mercury indium selenide [P-42m] / PET-OMat-S (machine-learned potential) (remark: without LO-TO splitting) / ω_max(Γ): 196 cm⁻¹
HfMnCu3Zn [R3m] / DFT (PBEsol) (remark: not the ground state) / E_form: -0.02 eV atom⁻¹
Pb3ZnSeTe3 [Pm], in the Hg3ZnSeTe3 lattice / r2SCAN meta-GGA / average distance from each atom to its closest neighbor: 2.778 Å / avg. NN distance at the Pb site (4 neighbors): 3.115 Å
B2NP [I-42d], -2.4% biaxial strain in the (001) plane / SOGGA11 / volume: 8.1 Å³ per atom
AlB3P2As2 [P3m1] / SevenNet-l3i5 (machine-learned potential) (remark: doubtful: it relaxed to a cell whose proportions differ from the given one's by over 8%) / volume: 14.2 Å³ per atom
Ta2BeCo3 [R-3m] / HSE06 hybrid DFT / elastic stiffness c33: 431.3 GPa / elastic stiffness c44: 83.70 GPa / Hill-averaged Poisson ratio: 0.310 / longitudinal acoustic velocity (polycrystalline average): 5.539 km/s / polycrystalline transverse sound velocity: 2.905 km/s / θ_D^el: 423.6 K
wurtzite beryllia / DFT-LDA / low-frequency dielectric constant: 6.8; vs experiment: static permittivity 7.16 (a mean over directions, by the two-terminal method)
solid hydrogen peroxide (HO) [P41212], pressure: 8 GPa / DFT-LDA (remark: without LO-TO splitting) / ω_max(Γ): 2615 cm⁻¹
SrSnSO6 [P312] / DFT (PBEsol) / minimum optical phonon frequency ω_min at the Γ point (imaginary modes negative): 123.6 cm⁻¹ / mean electronic dielectric constant ε_∞: 3.542 / static refractive index n(0) averaged over directions: 1.882 / birefringence (n_e − n_o): -0.195
Mg3Cd2ZnS6 [P-4m2] / PET-OMat-S (machine-learned potential) (remark: without LO-TO splitting) / ω_max(Γ): 385 cm⁻¹
InSn [P4/mmm] / DFT (PBEsol) / DOS near E_F (about ±0.2 eV): 0.501 states/eV per atom / average Fermi velocity: 11.54 10⁵ m/s
MnAl4 [Im-3m], in the MnGa4 lattice / DFT-LDA / DOS near E_F (about ±0.4 eV): 0.646 states/eV per atom / highest spin moment of any atom: 0.625 μ_B
Li2MgSnSe2Te2 [C2] / PBEsol+D3 / E_form: -0.77 eV atom⁻¹
CrNi2Pd [P4/mmm] / r2SCAN meta-GGA (remark: without LO-TO splitting) / ω_max(Γ): 266 cm⁻¹
ordered In0.8Al0.2As0.8Sb0.2 [R3m], +2.25% shear, axes [1-100] and [11-20] / r2SCAN meta-GGA (remark: doubtful: the gap is so narrow that the bands may be crossed or inverted) / computed lowest direct bandgap: 0.139 eV
YZrN2 [P4/mmm] / DFT (PBEsol) / ⟨ρλ⟩ (orientational average): 11.81 10⁻¹⁶ Ω m² / basal-plane resistivity scaling figure of merit (ρ_0λ): 11.71 10⁻¹⁶ Ω m² / ρλ along the c-axis: 12.01 10⁻¹⁶ Ω m² / Hill-averaged Poisson ratio: 0.208 / longitudinal acoustic velocity (polycrystalline average): 8.007 km/s / polycrystalline transverse sound velocity: 4.864 km/s
Na2GeBrCl3 [Amm2] / DFT (PBEsol) / reciprocal of the direction-averaged inverse hole effective mass: 1.620 mₑ / Voigt–Reuss–Hill shear modulus: 9.73 GPa / VRH Young's modulus: 24.48 GPa / highest zone-center phonon frequency of the computed cell: 215.9 cm⁻¹ / Hill-averaged Poisson ratio: 0.258 / longitudinal acoustic velocity (polycrystalline average): 3.261 km/s
WCuAl4 [I4/mmm] / WC / DOS near E_F (about ±0.2 eV): 0.146 states/eV per atom
ordered Mg0.75Cd0.25O [Cmmm] / SG4 / low-frequency dielectric constant: 14.2
NiAs-type aluminum arsenide [P63/mmc], under uniaxial strain of +2% in the [0001] direction / HSE06 hybrid DFT / computed band gap: 0.00 eV; vs experiment: unstrained AlAs (zincblende, F-43m): band gap 2.15 eV (300 K, indirect)
SbInSe2Te [Cm], in the SbGaSe2Te lattice / HSE12 / computed lowest direct bandgap: 0.868 eV
ZrSn2S5Se [P3m1] / DFT-LDA / minimum optical phonon frequency ω_min at the Γ point (imaginary modes negative): 24.73 cm⁻¹
MgZn2O3 [I-4m2], pressure: 5 GPa / DFT (PBEsol) (remark: without LO-TO splitting) / ω_max(Γ): 602 cm⁻¹
tantalum phosphide [I41md], under uniaxial strain of -1.6% in the [110] direction / DFT (PBEsol) (remark: without LO-TO splitting) / ω_max(Γ): 412 cm⁻¹; vs experiment: unstrained TaP (non-centrosymmetric body-centred tetragonal (NbAs type), I41md): highest zone-centre phonon 410.9 cm⁻¹ (single crystal, 300 K, polarized micro-Raman)
KGaTe2 [I4/mcm] / vdW-DF (remark: doubtful: it includes the strain energy of another functional's geometry) / E_form: -0.78 eV atom⁻¹
chalcopyrite zinc silicon nitride / GW (G0W0 from r2SCAN) / computed lowest direct bandgap: 4.967 eV
Ba4SiGeO4Se4 [Pm] / MACE-MPA-0 (machine-learned potential) / minimum optical phonon frequency ω_min at the Γ point (imaginary modes negative): 38.55 cm⁻¹
TiMoZn4 [F-43m] / SevenNet-0 (machine-learned potential) / volume: 14.4 Å³ per atom
ordered Mg0.5Cd0.5SiP2 [I-4] / DFT-LDA (remark: without LO-TO splitting) / ω_max(Γ): 491 cm⁻¹
InGa3TeSeS2 [Cm] / PBEsol+D3(BJ) / effective mass of electrons: 0.11 mₑ
Sr2CAs2BrI [Cm] / r2SCAN meta-GGA / ρ_calc: 3.918 g/cc / average distance from each atom to its closest neighbor: 2.516 Å / unit-cell parameter a: 9.206 Å / unit-cell parameter b: 5.524 Å / length of lattice vector c: 9.421 Å / conventional-cell β: 105.8 °
ordered In0.5Ga0.25Al0.25Se [C2] / DFT (PBEsol) (remark: without LO-TO splitting) / ω_max(Γ): 359 cm⁻¹